DFT results

Crystal; Space group; Method; Remark; Formation enthalpy [eV/atom]; measured
Bi3O4Cl; C2/c; optB88-vdW; -; -1.42; -
witherite (BaCO3); -; vdW-DF-cx; -; -2.38; formation enthalpy -1213 kJ/mol (witherite, 298 K)
cubic EuTiO3; -; LAK; -; -3.42; -
Zr2Co; I4/mcm, No. 140; r2SCAN+D4; -; -0.16; formation enthalpy -79.3 kJ/mol (by direct synthesis calorimetry)
half-Heusler LiZnP; -; PBE; -; -0.57; -
CdI2-type CoBr2; -; BLYP; it relaxed far from the starting structure; -0.38; formation enthalpy -52.8 kcal/mol (298 K)
B2 ScPt; Pm-3m, No. 221; r2SCAN, corrected for spin-orbit coupling; -; -1.28; formation enthalpy -209.6 kJ/mol
Ba3Cr2O8; R-3m; BLYP; -; -2.67; -
Cs2MgSn3Se8; P212121; optB88-vdW; -; -0.78; -
Tl6SI4; P4/mnc; r²SCAN; -; -0.70; formation enthalpy -595.1 kJ/mol (298 K, EMF)
Ba3Sr2Ti5O15; C2/m, No. 12; rev-vdW-DF2; -; -3.35; -
CdSb; Pbca, No. 61; PET-OMATPES (a learned potential that was trained on r2SCAN), at its own relaxed structure and not DFT's; -; -0.10; formation enthalpy -14.4 kJ/mol (298 K)
CsGdCdSe3; Cmcm; RPBE; -; -1.35; -
MnPS3; C2/m, No. 12; OFR2; -; -0.49; -
half-Heusler HfNiSn; F-43m, No. 216; r²SCAN; -; -0.68; -
Cs2Ag2TiS4; P42/mcm, No. 132; r2SCAN+rVV10; -; -1.20; -